{"compound": "Na3LiCu4S4", "space_group": "C2/m, #12", "method": "r2SCAN meta-GGA", "mean electron effective mass [m_e]": 0.18}
{"compound": "Mn3Ge", "space_group": "Fm-3m", "method": "HISS", "calculated band gap [eV]": 0.0, "observed": "Mn3Ge (phase not stated): band gap 0 eV (a metal, no gap)"}
{"compound": "SrTa2S5O", "space_group": "Cm", "method": "r2SCAN meta-GGA", "highest zone-centre vibration of the computed cell [cm⁻¹]": 554.3}
{"compound": "La5ScIn2N2", "space_group": "I4/mmm, #139", "method": "TM", "formation energy [eV/atom]": -0.9}
{"compound": "selenium trioxide (SeO3)", "space_group": "Pnna, #52", "method": "r2SCAN meta-GGA", "formation energy [eV/atom]": -0.3, "observed": "SeO3 (tetragonal, P-421c): formation enthalpy -167 kJ/mol"}
{"compound": "chalcopyrite AuInTe2", "method": "r2SCAN meta-GGA", "formation energy [eV/atom]": -0.3}
{"compound": "Lu2S", "space_group": "P6_3mc, #186", "method": "DFT (PBEsol)", "bulk modulus [GPa]": 76}
{"compound": "MnAu2", "space_group": "I4/mmm, #139", "method": "r2SCAN meta-GGA", "density of states within about 0.2 eV of the Fermi level [states/eV per atom]": 0.319, "mean Fermi velocity [10⁵ m/s]": 8.666, "spin polarisation near the Fermi level [%]": -13.71, "largest spin moment on one atom [μB]": 4.223, "observed": "ordered moment 3.5 μB (for Mn)"}
{"compound": "Pt3CuAl2", "space_group": "P3m1, #156", "system": "under biaxial strain of +1.2% in the (0001) plane", "method": "EAM (force field)", "remark": "doubtful: it relaxed to a cell whose proportions differ from the given one's by over 8%", "volume [Å³/atom]": 15}
{"compound": "ScSbSeTe2", "space_group": "C2/m, #12", "method": "PET-MAD-S 1.6+D3(BJ) (machine-learned potential)", "shear modulus (Hill average) [GPa]": 18.28, "Young's modulus (Hill average) [GPa]": 44.77, "Poisson's ratio (Hill average)": 0.225}
{"compound": "Ta2NbAsP2", "space_group": "Amm2, #38", "system": "uniaxially strained by -3% along [001]", "method": "DFT (PBEsol)", "volume [Å³/atom]": 16}
{"compound": "K2NaLiTe2", "space_group": "P-4m2, #115", "method": "DFT (PBEsol)", "density [g/cm³]": 3.177, "mean distance to the nearest neighbour [Å]": 3.161, "lattice constant a [Å]": 4.887, "lattice constant c [Å]": 7.951, "mean distance from the Te site to its 4 nearest neighbours [Å]": 2.986}
{"compound": "ZrTiZn4", "space_group": "Pmmm, #47", "method": "HSE06 hybrid DFT", "volume [Å³/atom]": 16}
{"compound": "SrMgZnGa2", "space_group": "I-4m2", "system": "at 2 GPa", "method": "HISS", "calculated band gap [eV]": 0.0}
{"compound": "BaCu2SiTe3Se", "space_group": "Cm", "method": "HSE06 hybrid DFT", "volume [Å³/atom]": 29}
{"compound": "TiPtPd2", "space_group": "P4/mmm", "method": "r2SCAN meta-GGA", "shear modulus (Hill average) [GPa]": 106.5, "Young's modulus (Hill average) [GPa]": 275.1, "elastic constant C11 [GPa]": 324.5, "elastic constant C12 [GPa]": 177.3, "elastic constant C13 [GPa]": 161.3, "elastic constant C33 [GPa]": 327.1}
{"compound": "TlGeSbCl6", "space_group": "P312, #149", "method": "revTPSS", "calculated band gap [eV]": 2.6}
{"compound": "Mn7Pd", "space_group": "Im-3m, #229", "method": "v2-sregTM", "density of states within about 0.2 eV of the Fermi level [states/eV per atom]": 1.133, "spin polarisation near the Fermi level [%]": -66.58, "largest spin moment on one atom [μB]": 3.687}
{"compound": "Co2MnFe", "space_group": "P4/mmm, #123", "method": "HSE06 hybrid DFT", "net magnetic moment [μB/atom]": 2.5}
{"compound": "CuAlGaS3Br", "space_group": "Cm, #8", "method": "DFT (PBEsol)", "volume [Å³/atom]": 21}
{"compound": "CaAuCuSi2", "space_group": "I-4m2, #119", "system": "lattice fixed to that of CaNiCuSi2", "method": "r2SCAN meta-GGA", "resistivity times mean free path, ρλ (along c) [10⁻¹⁶ Ω m²]": 11.51}
{"compound": "Sn3Ge4C", "space_group": "P3m1, #156", "system": "3 GPa", "method": "r2SCAN meta-GGA", "lattice constant a [Å]": 3.990, "lattice constant c [Å]": 13.37, "density [g/cm³]": 5.935, "mean distance to the nearest neighbour [Å]": 2.359, "shortest distance from C to its first shell of neighbours [Å]": 1.999, "longest distance from C to its first shell of neighbours [Å]": 1.999}
{"compound": "stannite Cu2ZnSiS4", "space_group": "I-42m", "method": "HSE06 hybrid DFT", "remark": "doubtful: the cell isn't fully relaxed", "calculated smallest direct gap [eV]": 2.582, "hole mass (harmonic mean over directions) [m_e]": 0.587, "observed": "Cu2ZnSiS4 (wurtz-stannite, Pmn21): smallest direct gap 3.39 eV (single crystal, E perpendicular to c, extrapolated to 0 K, piezoreflectance)"}
{"compound": "Nb4W", "space_group": "I4/m, #87", "method": "MACE-MPA-0 (machine-learned potential)", "remark": "without LO-TO splitting", "highest zone-center phonon frequency [cm-1]": 220}